First-principles data

Compound, Symmetry, System, Method, Remark, Result, observed
SnPb4Se2Te3, "R-3m, rhombohedral", (0001)-plane biaxial strain: +0.75%, DFT-r2SCAN, -, volume 32 Å³ per atom, -
RuO4, C2/c, "+2% biaxial strain in the (001) plane, other dimensions held", GW (G0W0 from PBEsol), -, theoretical smallest direct gap 4.981 eV, -
Rh5NiMo4Mg2, "I4/mmm, tetragonal", (001)-plane biaxial strain: +1%, DFT-r2SCAN, -, strain normal to the (001) plane -1.073 %, -
Ni4PdIrGe4Si2, "I4mm, tetragonal", -, optB88-vdW, -, density of states within about 0.4 eV of the Fermi level 0.470 states/eV per atom, -
Ag6AsPS6, "R3, rhombohedral", pressurized to 1 GPa, PET-MAD-S 1.6 (machine-learned potential), -, volume 21 Å³ per atom, -
Fe2P-type Pd2Si, -, (11-20)-plane biaxial strain: -1%, DFT-r2SCAN, -, volume 14 Å³ per atom, unstrained Pd2Si (P-62m): volume = 13.94 Å³/atom (diffraction)
Ga2Co3Mn, "P-3m1, trigonal", pressurized to 3 GPa, DFT (LDA), -, net magnetic moment 0.7 μB per atom, -
AlMoV2, "P42/mmc, tetragonal", -1.5% strain applied along the [110] axis, WC, -, density of states within about 0.2 eV of the Fermi level 1.392 states/eV per atom, -
SnTiHfS6, "R-3, rhombohedral", "R-3-ordered, unlike-pair fraction 0%", HSE06+D3, -, density 4.486 g/cm³; mean distance to the nearest neighbour 2.486 Å; lattice constant a 6.178 Å; lattice constant c 36.11 Å, -
AlGaIn6N8, "P3m1, trigonal", "under biaxial strain of +2.4% in the (0001) plane, other dimensions fixed", DFT-PBEsol, -, theoretical band gap 0.2 eV, -
SnReTeS2Se, "Cm, monoclinic", (010)-plane biaxial strain: -1.5%, vdW-DF, -, density of states within about 0.4 eV of the Fermi level 0.404 states/eV per atom, -
Be2BO3H, "R-3c, rhombohedral", (0001)-plane biaxial strain: +3%, r²SCAN+rVV10, -, mean electron effective mass 1.46 electron masses, -
C4H16B5NO11, "P1, triclinic", (001)-plane biaxial strain: +1.5%, HSE12, -, theoretical band gap 7.7 eV, -
Ca3BaO4, "Cmmm, orthorhombic", -, MS-PBEl, -, volume 16 Å³ per atom, -
In3BP4, "R3m, rhombohedral", -, mTASK, -, theoretical smallest direct gap 0.392 eV, -
BiI, "Pm-3m, cubic", -, LDA (VWN), -, density of states within about 0.2 eV of the Fermi level 0.853 states/eV per atom; mean Fermi velocity 7.541 10⁵ m/s, -
Cd3Mg3S4Se2, "P3m1, trigonal", (0001)-plane biaxial strain: +1.5%, DFT-HSE06, -, strain normal to the (0001) plane -1.383 %, -
TiZrFr8Te8, "Amm2, orthorhombic", -, PET-MAD-S 1.6 (machine-learned potential), -, shear modulus (Hill average) 4.03 GPa; Young's modulus (Hill average) 10.59 GPa; Poisson's ratio (Hill average) 0.313; longitudinal speed of sound in a polycrystal 1.691 km/s; transverse speed of sound in a polycrystal 0.882 km/s; elastic Debye temperature 78.51 K, -
UPSe, "P4/nmm, tetragonal", -, PBEsol+SOC, doubtful, net magnetic moment 0.5 μB per atom, "UPSe (I4/mmm): saturation moment per atom = 0.3433 μB (5 K, spontaneous moment from easy-axis magnetisation)"
Co3P4, "Immm, orthorhombic", -, DFT (LDA), -, density of states within about 0.2 eV of the Fermi level 0.691 states/eV per atom, -
AlLiSe2, "Pmm2, orthorhombic", -, DSH, -, theoretical band gap 3.9 eV, "AlLiSe2 (Pna21): band gap = 3.6 eV (powder, optical band gap)"
Hg4Sr2Ba, "Immm, orthorhombic", -, r²SCAN+SOC, doubtful: it includes the strain energy of another functional's geometry, formation energy -0.6 eV per atom, -
NiMg2SrF8, "P2/m, monoclinic", -, DFT-PBEsol, -, density 3.755 g/cm³; mean distance to the nearest neighbour 2.033 Å; lattice constant a 4.877 Å; lattice constant b 6.443 Å; lattice constant c 4.884 Å; β of the conventional cell 91.46 °, -
GaFe6Ge, "P-6m2, hexagonal", -, PBEsol+DMFT, -, theoretical band gap 0.0 eV, -
Ba6Au3Sb2As, C2/m, C2/m order, DFT-r2SCAN, -, formation energy -1.1 eV per atom, -
Al2In4Sb3As3, "P3m1, trigonal", -, DFT-r2SCAN, -, volume 30 Å³ per atom, -
VGaO4, "C2/m, monoclinic", lattice parameters set to GaNbO4 values, OFR2, -, hole mass (harmonic mean over directions) 2.433 m_e, -
C2H6Cl5SeTa, Cmc21, at 0.5 GPa, HSE06+D3, -, theoretical smallest direct gap 3.276 eV; hole mass (harmonic mean over directions) 4.857 m_e, -
SnMg2SiAs4, "I-4, tetragonal", -, DFT-HSE06, -, volume 25 Å³ per atom, -
Ti2TaSn, P42/mmc, -, DFT-PBEsol, -, density of states within about 0.4 eV of the Fermi level 1.391 states/eV per atom; highest zone-centre vibration of the computed cell 300.8 cm⁻¹, -
SnInAu6, "Cmmm, orthorhombic", -, r²SCAN-L, doubtful: it includes the strain energy of another functional's geometry, formation energy -0.1 eV per atom, -
Ta3ZrMg5, "C2/m, monoclinic", "C2/m-ordered, unlike-pair fraction 43%", DFT-PBEsol, -, theoretical band gap 0.0 eV, -